First-principles data

When SrAl2 [Fd-3m, cubic] (on the lattice of BaAl2) is calculated with DFT-PBEsol, the polycrystalline longitudinal sound velocity is 5.092 km/s and the Debye characteristic temperature from elastic data is 364.8 K.
We ran PET-OMAD-S (machine-learned potential) on CaWO3 [Pm-3m, cubic] and found that its polycrystalline longitudinal sound velocity is 5.924 km/s, its v_t (polycrystal) is 2.300 km/s and its Debye characteristic temperature from elastic data is 337.3 K.
We ran PET-MAD-S 1.6 (machine-learned potential) on Mo6AlSn [Pm-3, cubic] and found that its polycrystalline longitudinal sound velocity is 6.082 km/s, its v_t (polycrystal) is 3.533 km/s and its Debye characteristic temperature from elastic data is 464.2 K.
When Pt3Au [Pm-3m] is calculated with EAM (force field), the polycrystalline longitudinal sound velocity is 3.861 km/s, the v_t (polycrystal) is 1.476 km/s and the Debye characteristic temperature from elastic data is 199.9 K.
We ran MACE-MPA-0 (machine-learned potential) on Fe2Ni [Fm-3m, cubic] and found that its polycrystalline longitudinal sound velocity is 4.572 km/s, its v_t (polycrystal) is 1.541 km/s and its Debye characteristic temperature from elastic data is 216.1 K. Experimentally, Fe2Ni (alloy, Fm-3m) has a Debye temperature of 372.7 K (from elastic constants, from ultrasonic elastic constants at 298 K).
When Ti4CN3 [Pm-3m] is calculated with GFN1-xTB (tight binding), the polycrystalline longitudinal sound velocity is 8.588 km/s, the v_t (polycrystal) is 4.630 km/s and the Debye characteristic temperature from elastic data is 729.7 K.
We ran PET-OMat-S (machine-learned potential) on vacancy-ordered double perovskite Cs2SnCl6 and found that its polycrystalline longitudinal sound velocity is 2.094 km/s, its v_t (polycrystal) is 1.169 km/s and its Debye characteristic temperature from elastic data is 119.0 K.
When Cu3Au-type TiPt3 is calculated with MACE-MPA-0 (machine-learned potential), the polycrystalline longitudinal sound velocity is 4.829 km/s, the v_t (polycrystal) is 2.555 km/s and the Debye characteristic temperature from elastic data is 342.3 K.
We ran DFT-PBEsol on Al6PAs5 [Pm, monoclinic] and found that its polycrystalline longitudinal sound velocity is 6.069 km/s, its v_t (polycrystal) is 3.404 km/s and its Debye characteristic temperature from elastic data is 399.6 K.
We ran MACE-MPA-0 (machine-learned potential) on cubic TaC and found that its polycrystalline longitudinal sound velocity is 6.833 km/s, its v_t (polycrystal) is 3.860 km/s and its Debye characteristic temperature from elastic data is 571.9 K. As measured, TaC (Fm-3m) has a Debye temperature of 489 K (calorimetric, computed per mole of metal atoms only, low-temperature specific heat).
When ordered In0.4Ga0.6P0.6As0.4 [Cm, monoclinic] is calculated with DFT-PBE, the polycrystalline longitudinal sound velocity is 4.905 km/s, the v_t (polycrystal) is 2.841 km/s and the Debye characteristic temperature from elastic data is 323.9 K.
We ran MEAM (force field) on Al [Fm-3m] and found that its polycrystalline longitudinal sound velocity is 6.621 km/s, its v_t (polycrystal) is 3.293 km/s and its Debye characteristic temperature from elastic data is 431.8 K. In experiments on it, the longitudinal speed of sound is 6300 m/s, or 6.3 km/s (mean value), the transverse speed of sound is 3.04 km/s (approximate) and the Debye temperature is 394 K (moderate-temperature value).
We ran PET-OMat-S (machine-learned potential) on L12 WCo3 and found that its polycrystalline longitudinal sound velocity is 5.741 km/s, its v_t (polycrystal) is 3.150 km/s and its Debye characteristic temperature from elastic data is 462.2 K.
When Au [Fm-3m] is calculated with MACE-MPA-0 (machine-learned potential), the polycrystalline longitudinal sound velocity is 2.985 km/s, the v_t (polycrystal) is 1.038 km/s and the Debye characteristic temperature from elastic data is 133.8 K. Experiment gives Au (Fm-3m) a longitudinal speed of sound of 3200 m/s (298 K, approximate typical value), a transverse speed of sound of 1.2 km/s (polycrystal, 295 K) and a Debye temperature of 165 K (low-temperature value).
We ran DFT (LDA) on antifluorite Mg2Pb and found that its polycrystalline longitudinal sound velocity is 3.714 km/s, its v_t (polycrystal) is 2.142 km/s and its Debye characteristic temperature from elastic data is 240.1 K. When it is measured, the Debye temperature is 275 K (from elastic constants, from measured elastic constants).
We ran PET-MAD-S 1.6 (machine-learned potential) on WO3 [Pm-3m, cubic] (on the lattice of ReO3) and found that its polycrystalline longitudinal sound velocity is 7.774 km/s, its v_t (polycrystal) is 4.168 km/s and its Debye characteristic temperature from elastic data is 587.2 K. In experiments on unstrained WO3 (phase not stated), the Debye temperature is 380 K (1 to 55 K, calorimetric, heat capacity).
We ran SevenNet-0 (machine-learned potential) on CuNi3 [Pm-3m, cubic] and found that its polycrystalline longitudinal sound velocity is 5.426 km/s, its v_t (polycrystal) is 2.638 km/s and its Debye characteristic temperature from elastic data is 396.9 K.
We ran PET-OMAD-S (machine-learned potential) on rocksalt InN and found that its polycrystalline longitudinal sound velocity is 5.989 km/s, its v_t (polycrystal) is 3.420 km/s and its Debye characteristic temperature from elastic data is 486.5 K. As measured, InN (wurtzite, P63mc) has a Debye temperature of 660 K (calorimetric, calorimetry).
We ran MACE-MPA-0 (machine-learned potential) on RbOs2S6 [Fd-3m, cubic] and found that its polycrystalline longitudinal sound velocity is 4.308 km/s, its v_t (polycrystal) is 2.210 km/s and its Debye characteristic temperature from elastic data is 257.2 K.
When L12 ZrAl3 is calculated with MACE-MPA-0 (machine-learned potential), the polycrystalline longitudinal sound velocity is 6.726 km/s, the v_t (polycrystal) is 3.845 km/s and the Debye characteristic temperature from elastic data is 493.3 K. Experiment gives ZrAl3 (I4/mmm) a Debye temperature of 575 K (from elastic constants, from measured room-temperature elastic constants).
When CaSi2 [P4332, cubic] is calculated with PET-OMat-S (machine-learned potential), the polycrystalline longitudinal sound velocity is 5.909 km/s, the v_t (polycrystal) is 2.462 km/s and the Debye characteristic temperature from elastic data is 297.6 K.
We ran DFT-PBE on HgTe [F-43m, cubic] (remark: doubtful) and found that its polycrystalline longitudinal sound velocity is 2.630 km/s, its v_t (polycrystal) is 1.299 km/s and its Debye characteristic temperature from elastic data is 130.3 K. As measured, HgTe (F-43m) has a longitudinal speed of sound of 2.76 km/s (298 K) and a Debye temperature of 143 K (cubic).
When TaNiAl2 [Fm-3m, cubic] is calculated with MACE-MPA-0 (machine-learned potential), the polycrystalline longitudinal sound velocity is 4.588 km/s, the v_t (polycrystal) is 1.602 km/s and the Debye characteristic temperature from elastic data is 223.8 K.
We ran PET-MAD-S 1.6 (machine-learned potential) on CsCl-type CsBr [Pm-3m, cubic] and found that its polycrystalline longitudinal sound velocity is 2.472 km/s, its v_t (polycrystal) is 1.502 km/s and its Debye characteristic temperature from elastic data is 143.9 K. Experimentally, it has a longitudinal speed of sound of 2.478 km/s (CsCl type, single crystal, 298 K, Hill average of single-crystal constants, ultrasonic pulse), a transverse speed of sound of 1.408 km/s (CsCl type, single crystal, 298 K, Hill average of single-crystal constants, ultrasonic pulse) and a Debye temperature of 125 K.